Within PBEsol, Ag2In2GeSe6 (space group Cc) is found to have a ΔE_f of -0.33 eV/atom.
alpha-PtTi was studied in PET-OMATPES (a learned potential that was trained on r²SCAN), at its own relaxed structure and not DFT's, where its ΔE_f equals -1.02 eV/atom.
Within MACE-MPA-0 (a learned potential that was trained on PBE), at its own relaxed structure and not DFT's, CoB (space group Pnma) is found to have a ΔE_f of -0.35 eV/atom.
Within vdW-DF-cx, δ′-Al3Li (space group Pm-3m) is found to have a ΔE_f of -0.10 eV/atom.
La2O6S (space group C2/c) was studied in vdW-DF3-opt2, where its ΔE_f equals -2.90 eV/atom.
Within PBEsol, B35 FeGe is found to have a ΔE_f of -0.18 eV/atom.
Within SCAN, ScOs2 (space group P63/mmc) is found to have a ΔE_f of -0.53 eV/atom.
Within r²SCAN+rVV10, ZnYCsSe3 (space group Cmcm) is found to have a ΔE_f of -1.67 eV/atom.
Within revTPSS, β-UO3 is found to have a ΔE_f of -2.86 eV/atom. In experiments on it, the formation enthalpy is -1220 kJ/mol (β).
Within revPBE, 7M-Ta2Ca2O7 is found to have a ΔE_f of -2.88 eV/atom.
Nb2K3AsSe11 (space group Cc) was studied in optB88-vdW, where its ΔE_f equals -0.77 eV/atom.
Al3Pt2 (space group P-3m1) was studied in SCAN, where its ΔE_f equals -1.28 eV/atom. In experiments on it, the formation enthalpy is -475 kJ/mol (quoted from the de Boer and Pretorius compilations).